DFT results

- Ta₉Ir₂Cu (space group P-3c1): r2SCAN meta-GGA formation energy -0.32 eV per atom
- LuVBi₂ (space group I4mm): r2SCAN+rVV10 formation energy -0.45 eV per atom
- TiVGe (space group P-62m): revTPSS formation energy -0.58 eV per atom
- Cu2ZrO4 (space group R-3m): r2SCAN meta-GGA formation energy -1.73 eV per atom
- RbFe3V2O10 (space group R3): r2SCAN+U formation energy -2.00 eV per atom
- L12 ScRh₃: r2SCAN meta-GGA formation energy -0.65 eV per atom [observed: formation enthalpy -207 kJ/mol (give or take 0.015, by direct synthesis calorimetry)]
- PdPt9 (space group P4/m): r2SCAN meta-GGA formation energy -0.01 eV per atom
- YBi₂SbTe₆ (space group Pm): r2SCAN+rVV10 formation energy -0.57 eV per atom
- CrNbVO₆ (space group P4₂nm): r2SCAN+U formation energy -2.65 eV per atom
- Zn2GaSbN4 (space group Pna21): r2SCAN+rVV10 formation energy -0.22 eV per atom
- YFeSc₂O₆ (space group Pnma): r2SCAN+U formation energy -3.34 eV per atom
- LaBi3O6 (space group P6/m): r2SCAN+rVV10 formation energy -1.93 eV per atom
- La₂TiAu₄O₂ (space group Cmcm): r2SCAN meta-GGA formation energy -1.60 eV per atom
- ScMn (space group P4/mmm): r2SCAN meta-GGA formation energy -0.05 eV per atom
- Ag₂TiSnO₆ (space group Pn-3): r2SCAN+rVV10 formation energy -1.63 eV per atom
- AlSi3N5 (space group R3m): r2SCAN meta-GGA formation energy -1.19 eV per atom
- MnRhTe (space group F-43m): r2SCAN meta-GGA formation energy -0.45 eV per atom
- Rh₃SbTe₅ (space group P2/m): r2SCAN+rVV10 formation energy -0.49 eV per atom
- VWNi₂ (space group P-1): r2SCAN meta-GGA formation energy -0.12 eV per atom
- FeScTaO₅ (space group Cmc2₁): r2SCAN+U formation energy -3.01 eV per atom
- ZrNbMn₂FeZn (space group C2/m): r2SCAN meta-GGA formation energy -0.09 eV per atom
- CuAu₂O₄ (space group Fddd): r2SCAN meta-GGA formation energy -0.25 eV per atom
- CdGeN2 (space group Pna21): r2SCAN+rVV10 formation energy -0.17 eV per atom
- Sc₄SnO (space group C2/c): r2SCAN meta-GGA formation energy -1.30 eV per atom
- Ag₂Mg₂SiO₅ (space group P2₁/m): r2SCAN meta-GGA formation energy -2.11 eV per atom
- PNF₂ (space group Cmc2₁): r2SCAN+rVV10 formation energy -1.96 eV per atom
- GaSi₅ (space group P-3m1): r2SCAN meta-GGA formation energy 0.04 eV per atom
- MnAl₂ (space group C2/c), NSP calculation: r2SCAN meta-GGA formation energy -0.04 eV per atom
- LiB₂CN (space group Pnma): r2SCAN meta-GGA formation energy -0.38 eV per atom
- Y₄Rh₇Ge₆ (space group I4/mmm): r2SCAN meta-GGA formation energy -0.94 eV per atom
- AlNbMoO₇ (space group P2₁/m): r2SCAN+rVV10 formation energy -2.64 eV per atom
- GeTaN₃ (space group C2/m): r2SCAN meta-GGA formation energy -0.68 eV per atom